formula & space group & system & method & remark & vacuum work function [eV] & lab value \\
\hline
Ge3C & P3m1 & (11-20) surface, 5.5 Å film & PBE & doubtful & 4.27 & - \\
MnNiP & Pnma & (010) surface, 3.4 Å film & LDA & - & 4.99 & - \\
NaFeAs & P4/nmm, #129 & (1 0 0) facet, d$_{slab}$ = 7.7 Å & LDA & doubtful & 3.33 & NaFeAs (P4/nmm): work function 2.45 eV (on the (001) face, by laser photoemission, on a cleaved crystal) \\
Li$_5$TlIn & R3m, #160 & (11-20) facet, d$_{slab}$ = 4.6 Å & WC & - & 2.84 & - \\
HfTiNbN$_3$ & Imm2, #44 & (0 1 0) facet, d$_{slab}$ = 6.5 Å & vdW-DF & - & 2.53 & - \\
CdSn$_3$O$_4$ & - & silver atom occupying a tin lattice site (Ag$_\text{Sn}$) (site 2 of 2) in a sheet, 8.33% Ag-doped & PBE & doubtful & 4.98 & - \\
MoRuSi & F-43m, #216 & (1 1 0) facet, d$_{slab}$ = 10.2 Å & r2SCAN+rVV10 & - & 4.45 & - \\
rutile VO$_2$ & - & (1 0 0) facet, d$_{slab}$ = 4.5 Å & vdW-DF2 & - & 5.68 & VO2 (P21/c): work function 4.81 eV \\
Zr3NbC4 & R-3m & (11-20) surface, 4.9 Å film & PBE & - & 3.54 & - \\
Re$_3$Ni & P6$_3$/mmc, #194 & (0001) facet, d$_{slab}$ = 8.7 Å & PBE & - & 5.32 & - \\
Ti$_2$AgIn & P4mm, #99 & (1 1 0) facet, d$_{slab}$ = 9.3 Å & LDA & - & 4.36 & - \\
TiMoC & I-4m2 & (100) surface, 6.4 Å film & PBE & - & 3.95 & - \\